delta-TiCu (P4/mmm) was studied in GGA-PBEsol (remark: without LO-TO splitting), where its highest-frequency Γ mode without LO–TO splitting equals 246 cm^-1.
Within SevenNet-0 (machine-learned potential), sodium azide (R-3m) is found to have a C44 of 9.42 GPa, an isotropic Poisson ratio (VRH) of 0.308, a v_L (polycrystal) of 4.958 km s⁻¹, a transverse wave speed c_T in a polycrystalline solid of 2.612 km s⁻¹ and a θ_D from the mean sound velocity of 350.6 K.
As measured, Si0.5Ge0.5 (alloy, amorphous) has an optical gap of 1.45 eV (film, hydrogenated a-Si,Ge:H, about 50 at.% Ge, glow discharge, Tauc plot). Within HSE, wurtzite SiGe (P63mc) (+3.6% biaxial strain in the (0001) plane, other dimensions held) is found to have a calculated bandgap of 0.5 eV.
Experimentally, unstrained SiO2 (P42/mnm) has an optical gap of 8.75 eV (single crystal, 290 K, optical absorption threshold). rutile-type silica (-1.2% uniaxial strain along [110]) was studied in HSE06@PBE, where its calculated bandgap equals 7.6 eV.
Within GGA-PBEsol, HgMgSeTe (Pmm2) is found to have a calculated density of 5.852 g cm⁻³, an average nearest-neighbor distance of 2.662 Å, a length of lattice vector a of 4.451 Å, a unit-cell parameter b of 4.472 Å, a c of 6.151 Å and a ⟨d⟩ from the Mg site to its 4 NNs of 2.681 Å.
InGa3Sb4 (P-4m2) was studied in GGA-PBEsol, where its calculated density equals 5.600 g cm⁻³, its average nearest-neighbor distance equals 2.676 Å, its length of lattice vector a equals 4.397 Å, its c equals 12.44 Å and its ⟨d⟩ from the Sb site to its 4 NNs equals 2.694 Å.
Within GGA-PBEsol, tantalum arsenide (I41md) is found to have a volume of 17 A^3/atom.
In the lab, unstrained SrS (Fm-3m) shows a volume of 27.27 Å³/atom (diffraction). Within LDA, rock-salt strontium sulfide (Fm-3m) (+3% biaxial strain in the (111) plane) is found to have a volume of 27 A^3/atom.
In the lab, Ba3PbO (Pm-3m) shows a volume of 32.54 Å³/atom (diffraction). inverse perovskite Ba3PbO was studied in GGA-PBEsol, where its volume equals 32 A^3/atom.
Within GGA-PBEsol, LaCu2 (P6/mmm) (+2.4% uniaxial strain along [0001]) is found to have a calculated bandgap of 0.0 eV.
Within GGA-PBEsol, BeTiSi (P63/mmc) is found to have a density of states within about 0.2 eV of the Fermi energy of 0.275 states/eV per atom, a modulus of rigidity (Hill average) of 109.4 GPa, a polycrystalline Young's modulus (Hill) of 261.4 GPa, a C11 of 316.2 GPa, a C12 of 71.03 GPa and a C13 of 89.67 GPa.
calcite-type scandium borate (at 3 GPa) was studied in GGA-PBEsol (remark: doubtful), where its hole effective mass m_h* harmonically averaged over directions equals 1.599 mₑ.
Nb2HfCN2 (I4/mmm) was studied in GGA-PBEsol, where its calculated density equals 10.16 g cm⁻³, its average nearest-neighbor distance equals 2.213 Å, its length of lattice vector a equals 3.153 Å, its c equals 13.30 Å and its ⟨d⟩ from the Nb site to its 6 NNs equals 2.225 Å.
Within GGA-PBEsol, TiAl2 (Fm-3m) is found to have an incompressibility of 76 GPa.
Within PBE+D3(BJ), berndtite (tin disulfide) (P-3m1) (+1% biaxial strain in the (0001) plane) is found to have a modulus of rigidity (Hill average) of 22.73 GPa, a polycrystalline Young's modulus (Hill) of 55.82 GPa, a C11 of 118.2 GPa, a C12 of 30.23 GPa and a C13 of 14.08 GPa.
When ZnTe (zinc blende, F-43m) at ambient pressure is measured, the highest zone-centre phonon is 177 cm⁻¹ (single crystal, 300 K, off-resonance Raman). zinc-blende ZnTe (at 3 GPa) was studied in PET-OMAD-S (machine-learned potential) (remark: without LO-TO splitting), where its highest-frequency Γ mode without LO–TO splitting equals 202 cm^-1.